- strontium aluminum oxide (Sr3Al2O6) (space group I4/mmm): r2SCAN, averaged at 300 K, over all directions ⟨mh*⟩ 1.15 m_0
- SrBe8Cd7Si16As32 (space group I-4), (211) surface: DFT-r2SCAN (remark: perhaps lowered by a distortion) specific surface energy 0.7 J m-2
- Cd3Se2S (space group Cc), (010) facet: DFT-r2SCAN specific surface energy 0.4 J m-2
- CeRhZn2 intermetallic (space group Cmcm): DFT-r2SCAN volume per atom 18 A^3/atom
- La12Ag3MgGaGe3S28 (space group P3), without spin polarization: r2SCANh theoretical VBM–CBM gap 2.7 eV
- Nd2Si2O7 (space group P21/c): r2SCAN, of the electrons alone, at long wavelengths linear birefringence 0.036, index of refraction (n) 1.860
- c-In2O3, Zr_{In}: a hydrogen-like model (on r2SCAN's band mass) (remark: a hydrogen-like estimate) HSE06 donor ionization energy 0.03 eV, HSE06 energy separation between the deepest defect level and the nearest band edge 0.03 eV
- Pd4Au intermetallic (space group Immm), (110) facet: DFT-r2SCAN specific surface energy 1.4 J m-2
- calcium niobium oxide (CaNb2O6) (space group Pmma): DFT-HSE06 volume per atom 15 A^3/atom; vs measured: CaNb2O6 (Pbcn): volume = 12.41 Å³/atom (diffraction)
- rhodium beryllium silicide (Rh4Be3Si) (space group I4/mmm), (100) facet: DFT-r2SCAN specific surface energy 2.5 J m-2
- IrTe7Se32 (space group P1): r2SCAN+rVV10 E_f 0.1 eV atom⁻¹
- La4Sb3O4 (space group Amm2), (102) facet: r2SCAN+rVV10 specific surface energy 0.9 J m-2
- lithium aluminum titanium oxide (LiAlTiO4) (space group P4322), (210) facet: DFT-r2SCAN specific surface energy 1.5 J m-2
- lanthanum tungsten oxide (La6WO12) (space group R-3): r2SCAN+rVV10 D_calc 6.66 g/cm^3, cohesion energy 7.12 eV atom⁻¹
- Cu2HgSnTe2S2 (space group C2), V_{Cu}[0], Cu-rich: DFT-r2SCAN energy of formation 0.5 eV
- SrAg2GeS4 (space group I-42m): DFT-r2SCAN theoretical VBM–CBM gap 0.8 eV; vs measured: band gap = 1.73 eV (tetragonal Ag2BaGeS4 type, powder, diffuse reflectance)
- quadruple perovskite SrCu3Fe4O12: DFT-r2SCAN magnetic moment 0.7 μ_B/atom
- Pd16CdSi15 (space group Cm): DFT-r2SCAN bulk modulus 157 GPa
- CsC2N5 (space group C2/c): DFT-HSE06 theoretical minimum direct band gap 5.59 eV, theoretical E_gap with SO coupling 5.59 eV
- sodium lanthanum osmium hydride (NaLaOsH6) (space group F-43m): r2SCANh magnetic moment 0.0 μ_B/atom
- lanthanum germanide (La4Ge3) (space group I-43d): DFT-r2SCAN D_calc 6.19 g/cm^3, formation energy with respect to competing phases -49 meV/atom, cohesion energy 4.88 eV atom⁻¹, Fermi-level density of states 0.03 per eV per atom
- LiSc4Pt3 (space group I4/mmm), (103) surface: DFT-r2SCAN work function φ 2.9 eV
- CaZrSi2O7 (space group C2): r2SCAN+rVV10 bulk modulus 148 GPa
- CaTeO3 (space group Pca21): DFT-HSE06 theoretical minimum direct band gap 4.80 eV
- Li4Mg intermetallic (space group R-3m): DFT-r2SCAN D_calc 0.82 g/cm^3, formation energy with respect to competing phases 9 meV/atom, cohesion energy 1.62 eV atom⁻¹, Fermi-level density of states 0.39 per eV per atom
- niobium telluride (NbTe3) (space group Cmcm): vdW-DF-cx sliding barrier ΔE_slide 12.09 meV/Å², barrier height for layer gliding (at the higher-barrier gap where there are two) 12.09 meV/Å²
- tetragonal Fe3B (space group I-4): DFT-r2SCAN magnetic moment 1.8 μ_B/atom
- B2 ZrCo (space group Pm-3m), elements: metals: DFT-r2SCAN lowest E_f (antisite pair) 3.12 eV
- sodium gallium phosphide (NaGaP) (space group C2/m): DFT-PBEsol magnetic moment 0.0 μ_B/atom
- ordered Hg0.5Cd0.5Te (space group I-42d), (110) facet: DFT-r2SCAN ionization potential 5.3 eV
- TiRh2 (space group Pnma): DFT-r2SCAN magnetic moment 0.0 μ_B/atom
- SiSe2 (space group P21/c): an optimally tuned hybrid with spin-orbit coupling theoretical VBM–CBM gap 3.9 eV; vs measured: SiSe2 (phase not stated): band gap = 2.4 eV